Computed values

| Formula | Symmetry | Theory | Result | measured |
|---|---|---|---|---|
| zirconium disilicide | Cmcm | DFT-PBEsol | lattice parameter a 3.675 Å; lattice constant b 14.584 Å; lattice parameter c 3.657 Å | a = 3.697, b = 14.74, c = 3.666 Å (powder, Debye-Scherrer X-ray diffraction, on the paper's own axes) |
| filled skutterudite LaOs4Sb12 | - | DFT-HSE06 | total magnetic moment per atom 0.04 μB/atom | - |